Pb3Sc4O9 (space group R-3) by DFT-PBEsol (remark: without LO-TO splitting) → highest zone-center phonon frequency 726 cm⁻¹
hexagonal zirconium monoxide, under uniaxial strain of +1.6% in the [1-100] direction by DFT-r2SCAN (remark: without LO-TO splitting) → highest zone-center phonon frequency 518 cm⁻¹
Ge2LaNbO6 (space group R3) by r2SCAN+rVV10 (remark: without LO-TO splitting) → highest zone-center phonon frequency 706 cm⁻¹
HfGa2 (space group Cmcm) by DFT-r2SCAN (remark: without LO-TO splitting) → highest zone-center phonon frequency 229 cm⁻¹
La2InGa (space group P4/mmm) by DFT-PBEsol (remark: without LO-TO splitting) → highest zone-center phonon frequency 121 cm⁻¹
Ga7P4As2Sb (space group R3m) by DFT-r2SCAN (remark: without LO-TO splitting) → highest zone-center phonon frequency 377 cm⁻¹
ilmenite-type lithium niobate (space group R-3) by PET-OMat-S (machine-learned potential) (remark: without LO-TO splitting) → highest zone-center phonon frequency 751 cm⁻¹ [lab value: highest zone-centre phonon 738 cm⁻¹ (powder, Raman scattering)]
CdLa3O (space group Pm-3m), under uniaxial strain of +1% in the [110] direction by PET-MAD-S 1.6 (machine-learned potential) (remark: without LO-TO splitting) → highest zone-center phonon frequency 321 cm⁻¹
BaRuF6 (space group R-3m) by SevenNet-l3i5 (machine-learned potential) (remark: without LO-TO splitting) → highest zone-center phonon frequency 569 cm⁻¹
LaSi2NbO8 (space group I-4) by DFT-r2SCAN (remark: without LO-TO splitting) → highest zone-center phonon frequency 854 cm⁻¹
Ba2LaTaO6 (space group C2/m), under 10 GPa pressure by DFT-PBEsol (remark: without LO-TO splitting) → highest zone-center phonon frequency 826 cm⁻¹
SrNiMn2 (space group R3m) by DFT-r2SCAN (remark: not the ground state; without LO-TO splitting) → highest zone-center phonon frequency 248 cm⁻¹
Ag2SnH6 (space group P-3m1) by DFT-r2SCAN (remark: without LO-TO splitting) → highest zone-center phonon frequency 1722 cm⁻¹
MnCo (space group Pm-3m) by DFT-PBEsol (remark: without LO-TO splitting) → highest zone-center phonon frequency 276 cm⁻¹
CoNiGa2 (space group P4/mmm) by SevenNet-0 (machine-learned potential) (remark: without LO-TO splitting) → highest zone-center phonon frequency 251 cm⁻¹
MgZnHfO4 (space group Imma) by PET-OMat-S+D3(BJ) (machine-learned potential) (remark: without LO-TO splitting) → highest zone-center phonon frequency 673 cm⁻¹
NiAs-type niobium monosulfide, +3% (10-10) biaxial strain by DFT-PBEsol (remark: without LO-TO splitting) → highest zone-center phonon frequency 367 cm⁻¹
La2Pd2O5 (space group P42/m) by DFT-PBEsol (remark: without LO-TO splitting) → highest zone-center phonon frequency 556 cm⁻¹
Al4AsSbBi2 (space group P2/m), under 2 GPa pressure by DFT (LDA) (remark: without LO-TO splitting) → highest zone-center phonon frequency 284 cm⁻¹
KScIn2Br6 (space group R3) by PET-OMat-S (machine-learned potential) (remark: without LO-TO splitting) → highest zone-center phonon frequency 213 cm⁻¹
Be2SnGeAs4 (space group I-4), -1% biaxial strain in the (001) plane by DFT-PBEsol (remark: without LO-TO splitting) → highest zone-center phonon frequency 567 cm⁻¹
ScFeGa5 (space group P4/mmm) by DFT-r2SCAN (remark: without LO-TO splitting) → highest zone-center phonon frequency 296 cm⁻¹
In5P4Sb (space group Imm2), -1.2% (100) biaxial strain by MACE-MPA-0 (machine-learned potential) (remark: without LO-TO splitting) → highest zone-center phonon frequency 328 cm⁻¹
Ti4InSiN2 (space group P-6m2) by DFT-HSE06 (remark: without LO-TO splitting) → highest zone-center phonon frequency 602 cm⁻¹
W4C2SiGe (space group P-6m2) by PET-OMat-S (machine-learned potential) (remark: without LO-TO splitting) → highest zone-center phonon frequency 579 cm⁻¹
Au2AgZn (space group C2/m) by DFT-HSE06 (remark: without LO-TO splitting) → highest zone-center phonon frequency 160 cm⁻¹
K2Au2Se3S (space group Amm2) by PET-OMat-S (machine-learned potential) (remark: without LO-TO splitting) → highest zone-center phonon frequency 298 cm⁻¹
Ge5SSe2Te2 (space group R3m) by PET-OMAD-S (machine-learned potential) (remark: without LO-TO splitting) → highest zone-center phonon frequency 233 cm⁻¹
Re2As3P5 (space group P1) by PET-OMat-S (machine-learned potential) (remark: without LO-TO splitting) → highest zone-center phonon frequency 448 cm⁻¹
Y2Al2Se (space group R-3m) by PET-OMat-S (machine-learned potential) (remark: without LO-TO splitting) → highest zone-center phonon frequency 437 cm⁻¹
CaIr2SiPb (space group I4mm) by N12 (remark: without LO-TO splitting) → highest zone-center phonon frequency 385 cm⁻¹
Ca2O2Cl3 (space group C2/m) by MACE-MPA-0 (machine-learned potential) (remark: doubtful: it relaxed to a cell whose proportions differ from the given one's by over 8%; without LO-TO splitting) → highest zone-center phonon frequency 1083 cm⁻¹